Computed values

When SrAl2SnO6 (R32) is calculated with r²SCAN, the mean atomic volume is 10.4 A^3/atom.
We ran GGA-PBEsol on Ru3Ni5Ge2Si2 (P3m1) (-0.8% biaxial strain in the (0001) plane) and found that its mean atomic volume is 11.8 A^3/atom.
When Sc2AlBiO6 (R3, rhombohedral) (R3 site ordering, fraction of unlike pairs = 25%) is calculated with MACE-MPA-0+D3(BJ) (machine-learned potential), the mean atomic volume is 11.6 A^3/atom.
When HgZnS2 (P3m1, trigonal) (-1% biaxial strain parallel to (11-20)) is calculated with GGA-PBEsol, the mean atomic volume is 22.0 A^3/atom.
When Li2F (P-3m1, trigonal) is calculated with r²SCAN, the mean atomic volume is 11.8 A^3/atom.
When Ba3Hg3As2P (P-6) is calculated with GGA-PBE, the mean atomic volume is 30.0 A^3/atom.
We ran PET-OMat-S (machine-learned potential) on Co3Pd4Ni3 (Cm) (-1.6% uniaxial strain along [100]) and found that its mean atomic volume is 12.7 A^3/atom.
When Mg2Zn3O5 (Cm, monoclinic) (-1.5% biaxial strain parallel to (001)) is calculated with GGA-PBE, the mean atomic volume is 12.1 A^3/atom.
We ran r²SCAN on Co3Ir2Si10 (R-3m, rhombohedral) and found that its mean atomic volume is 13.6 A^3/atom.
We ran r²SCAN on Zr3NbMo2N6 (Cm) (-1% biaxial strain in the (010) plane) and found that its mean atomic volume is 11.3 A^3/atom.
We ran rev-vdW-DF2 on CdSnO2 (Pm, monoclinic) and found that its mean atomic volume is 18.0 A^3/atom.
When Ge5C7 (Pmm2, orthorhombic) is calculated with PET-OMAD-S (machine-learned potential), the mean atomic volume is 10.8 A^3/atom.
When Ga8P5As2Sb (R3m, rhombohedral) is calculated with GFN1-xTB (tight binding), the mean atomic volume is 23.6 A^3/atom.
We ran DFT-LDA on Li2ZnSnS4 (I-42m, tetragonal) (+0.75% uniaxial strain parallel to [100]) and found that its mean atomic volume is 20.1 A^3/atom.
We ran vdW-DF2 on In4BP3Sb2 (R3m) and found that its mean atomic volume is 30.3 A^3/atom.
We ran RPBE on CsCl-type MnZn (-1.6% biaxial strain parallel to (001)) and found that its mean atomic volume is 14.5 A^3/atom. Experiment gives unstrained MnZn (Pm-3m) a volume of 14.47 Å³/atom (diffraction).
We ran PBEsol+U on TiWO5 (Amm2, orthorhombic) (+1.2% biaxial strain parallel to (010)) and found that its mean atomic volume is 13.2 A^3/atom.
We ran GGA-PBEsol on TaC (P3m1, trigonal) and found that its mean atomic volume is 13.8 A^3/atom. In the lab, TaC (Fm-3m) shows a volume of 11.04 Å³/atom (diffraction).
We ran GFN1-xTB (tight binding) on rock-salt TiN (Fm-3m) (+1% uniaxial strain along [001]) and found that its mean atomic volume is 9.2 A^3/atom. In the lab, unstrained TiN (Fm-3m) shows a volume of 9.51 Å³/atom (diffraction).
When Ir is calculated with GGA-PBE, the mean atomic volume is 14.5 A^3/atom. Measurements on it find a volume of 14.15 Å³/atom (diffraction).
We ran vdW-DF-C09 on Ge3C (P3m1, trigonal) and found that its mean atomic volume is 17.6 A^3/atom.
We ran r²SCAN+D3(BJ) on 1T-TiTe2 (P-3m1) (-2.4% biaxial strain in the (0001) plane) and found that its mean atomic volume is 26.3 A^3/atom. As measured, unstrained TiTe2 (P-3m1) has a volume of 26.76 Å³/atom (diffraction).
When ScAlN2 (P4/mmm, tetragonal) is calculated with GGA-PBE, the mean atomic volume is 10.2 A^3/atom.
When Sn4GeS3Te2 (R3m, rhombohedral) is calculated with GGA-PBE, the mean atomic volume is 27.2 A^3/atom.
When Cu2CdSiSe4 (I-4, tetragonal) is calculated with GGA-PBEsol, the mean atomic volume is 22.1 A^3/atom.
We ran PET-OMat-S (machine-learned potential) on CsLiPb2Cl6 (P4/mmm) (at 3 GPa) and found that its mean atomic volume is 32.7 A^3/atom.
We ran DFT-LDA on D022-TiGa3 (I4/mmm) and found that its mean atomic volume is 14.8 A^3/atom. In experiments on TiGa3 (I4/mmm), the volume is 15.67 Å³/atom (diffraction).
We ran r²SCAN on Cd7SSe3Te3 (Cm, monoclinic) and found that its mean atomic volume is 25.1 A^3/atom.
When BaCrSb2 (I4/mmm) (at 1.5 GPa) is calculated with GGA-PBEsol, the mean atomic volume is 27.9 A^3/atom.
When Ga2InN3 (R3, rhombohedral) is calculated with r²SCAN, the mean atomic volume is 12.8 A^3/atom.
When alpha-Zr (P63/mmc, hexagonal) is calculated with r²SCAN, the mean atomic volume is 23.5 A^3/atom. When it is measured, the volume is 23.28 Å³/atom (diffraction).
We ran MACE-MPA-0 (machine-learned potential) on RbLiF2 (C2/c) (+2.4% uniaxial strain along [100]) and found that its mean atomic volume is 17.2 A^3/atom. In the lab, unstrained RbLiF2 (C2/c) shows a volume of 15.92 Å³/atom (diffraction).